- monoclinic FeAu2Ag6 (C2/m): HSE06 near-Fermi-level density of states (DOS, window half-width ≈ 0.2 eV) 0.275 states/eV per atom, spin polarization near the Fermi level -11.72 %, maximum local spin moment 3.667 μB
- D022 TaPd3 (I4/mmm), pressurized to 5 GPa: r2SCAN near-Fermi-level density of states (DOS, window half-width ≈ 0.2 eV) 0.333 states/eV per atom, average electron speed at the Fermi level 5.640 10⁵ m/s
- L12 Fe3Ga (Pm-3m), -2.25% [111] uniaxial strain, lateral dimensions fixed: r2SCAN+SOC near-Fermi-level density of states (DOS, window half-width ≈ 0.2 eV) 0.367 states/eV per atom, maximum local spin moment 2.490 μB, magnitude of the largest atomic orbital magnetic moment 0.045 μB [experiment: unstrained Fe3Ga (Fm-3m): ordered moment = 2.5 μB (for Fe)]
- tetragonal Ta4RhIn (I422): HSE12s near-Fermi-level density of states (DOS, window half-width ≈ 0.2 eV) 0.756 states/eV per atom